## Sc2Sn in I4/mmm
r2SCAN results
formation energy: -0.43 eV atom⁻¹

## Ti3AlCN MAX phase in P-3m1, No. 164
r2SCAN+SOC results
V/N: 12.3 Å³/atom

## MgCd2Zn2Se5 in I-4m2, No. 119
vdW-DF3-opt2 results
computed E_gap: 0.86 eV

## MgMnNi4Au2N2 in I4/mmm, No. 139, (100) in-plane biaxial strain of -3%, no out-of-plane cell relaxation
r2SCAN results
remark: not the ground state
net magnetization: 0.38 Bohr magnetons per atom

## Na3In3SeS5 in P31m, No. 157
PBEsol results
computed E_gap: 1.72 eV

## palmierite-type Ba3Nb2O8
LDA results
remark: doubtful: it includes the strain energy of another functional's geometry
formation energy: -3.22 eV atom⁻¹

## SiSSe in I212121
mTASK results
computed E_gap: 4.06 eV

## MoPd2 in Immm, No. 71
r2SCAN results
electronic DOS in a window of about ±0.2 eV centered on the Fermi energy: 0.655 states/eV per atom
avg. Fermi velocity v_F: 4.759 10⁵ m/s

## Y4PAsBiSb in P2/m, No. 10
PBEsol results
remark: without LO-TO splitting
highest Γ-point phonon frequency: 259 cm^-1

## AgMgSn in I4mm, on the lattice of AgInSn
HSE06 results
computed E_gap: 0.00 eV

## MoRu3Si4 in R3, No. 146
WC results
electronic DOS in a window of about ±0.2 eV centered on the Fermi energy: 0.629 states/eV per atom

## AlCu3 in Cmmm, No. 65, at the lattice parameters of NiCu3
TM results
electronic DOS in a window of about ±0.2 eV centered on the Fermi energy: 0.285 states/eV per atom
avg. Fermi velocity v_F: 8.585 10⁵ m/s

## aluminum tetraoxycarbide (Al4CO4) in Cmc2_1, No. 36
HSE06 results
formation energy: -2.40 eV atom⁻¹
observed: formation enthalpy = -2303 kJ/mol (powder, 298.15 K, vapour pressure measurements)

## CaMgAgAuCd in C222_1, No. 20
PET-OMAD-S (machine-learned potential) results
V/N: 22.2 Å³/atom

## YSc2In3N6 in P-3m1, No. 164
LDA (VWN) results
computed smallest direct gap: 1.002 eV

## AgCuMgSiTe4 in I-4, No. 82
HSEsol results
computed E_gap: 1.55 eV

## CdSnAsSb in I2_12_12_1, No. 24
PBEsol results
shear modulus (VRH average): 20.15 GPa
Young's modulus (Voigt–Reuss–Hill average): 53.00 GPa
Poisson's ratio from the Hill-averaged bulk and shear moduli: 0.315
longitudinal sound velocity v_l (polycrystalline): 3.609 km s⁻¹
polycrystalline shear wave velocity: 1.875 km s⁻¹
Θ_D (elastic): 198.9 K

## magnesium boron nitride (Mg3BN3) in P4/mmm, No. 123
TPSSh results
computed E_gap: 0.89 eV

## CaAuSb in P63mc, -1.2% uniaxial strain along [1-100]
PBEsol results
V/N: 23.7 Å³/atom
observed: unstrained CaAuSb (P63/mmc): volume = 23.85 Å³/atom (diffraction)

## Lu3AgO6 in P-1
PBEsol results
electron band mass: 1.24 m0

## InAl2GaAs2Sb2 in Pm, No. 6, (010) in-plane biaxial strain of +1.5%, no out-of-plane cell relaxation
PBEsol results
E_strain: 4.896 meV per atom
mean biaxial stress (tension positive): 1.867 GPa

## rock-salt PbTe in Fm-3m, +2.25% uniaxial strain along [110]
DSH results
computed smallest direct gap: 0.977 eV
observed: unstrained PbTe (rocksalt, Fm-3m): smallest direct gap = 0.32 eV (300 K)

## Hf2TaAlC4 in Pmmm
SevenNet-l3i5 (machine-learned potential) results
formation energy: -0.53 eV atom⁻¹

## Li2Al2Te3Se in C2, No. 5
HSE06 results
computed E_gap: 3.16 eV